Crystal & Space group & Case & Method & Remark & Result & measured \\
\hline
BaZrN₂O₈ & P3̄m1 & - & HLE16 & doubtful & hole effective mass (harmonic mean over directions) 3.435 m₀ & - \\
BeZnSnPbP4 & I-4 & - & r²SCAN & - & ΔH_f -0.19 eV atom⁻¹ & - \\
SrO₂ & Pa3̄ & - & LDA & - & ΔH_f -2.16 eV atom⁻¹ & SrO2 (I4/mmm): formation enthalpy -156.4 kcal/mol (single crystal, 298 K) \\
NbPt₃ & I4/mmm & - & MS-B86bl & - & DOS within ~0.2 eV of E_F 0.490 states/eV per atom; Fermi velocity averaged over the Fermi surface 4.810 10⁵ m/s & - \\
spinel ZnGa₂O₄ & Fd3̄m & P = 3 GPa & PBEsol & - & lowest zone-center optical phonon frequency (negative if imaginary) 127.0 1/cm; Tr(κ_L)/3 at 300 K 25.89 W/mK; average lattice thermal conductivity of the isotopically pure crystal at 300 K 26.32 W/mK & ZnGa2O4 (Fd-3m) at ambient pressure: thermal conductivity 22.1 W/(m K) (single crystal, 295 K, laser flash diffusivity) \\
MgZnIn₄O₈ & F4̄3m & - & PBEsol & - & Poisson's ratio (Voigt–Reuss–Hill average) 0.320; longitudinal acoustic velocity (polycrystalline average) 5.969 km s⁻¹; v_t (polycrystal) 3.073 km s⁻¹; elastic Debye temperature θ_D 438.6 K & - \\
CdHg₃S₂Te₂ & R3m & - & Stillinger-Weber (force field) & without LO-TO splitting & highest Γ-point phonon frequency 328 1/cm & - \\
Pd₂NiGa & P4/mmm & - & PBEsol & - & compression modulus 190 GPa & - \\